DFT results

formula, symmetry, system, functional, remark, result, measured
orthorhombic CN6O, Pnma, -, r2SCAN+D3(BJ), -, volume 12.8 Å³ per atom, "volume 13.58 Å³/atom (150 K, diffraction)"
D022 NbAl3, -, -, r2SCAN, -, volume 15.7 Å³ per atom, -
tetragonal Hf8Ni, I4/mmm, -, MACE-MPA-0 (machine-learned potential), -, volume 21.0 Å³ per atom, -
rhombohedral LaY3Hf4O14, R-3m, (0001)-plane biaxial strain: -0.5%, PET-MAD-S 1.6+D3(BJ) (machine-learned potential), -, volume 13.1 Å³ per atom, -
trigonal AuPd2CuSn2, P3m1, under uniaxial strain of -0.5% in the [1-100] direction, r2SCAN, -, calculated energy gap 0.00 eV, -
orthorhombic Y3Cu4Ge4, Immm, -, r2SCAN, "doubtful: the average over energy may be far from the value at the Fermi level itself, and can even change the other way", DOS near EF (about ±0.4 eV) 0.218 states/eV per atom, -
monoclinic NaScAs2O7, C2, -, PBE0-1/3, -, calculated Eg^dir 7.469 eV, -
triclinic C4H4GaI3N2, P-1, -, LDA, doubtful: it includes the strain energy of another functional's geometry, formation energy per atom -0.29 eV per atom, -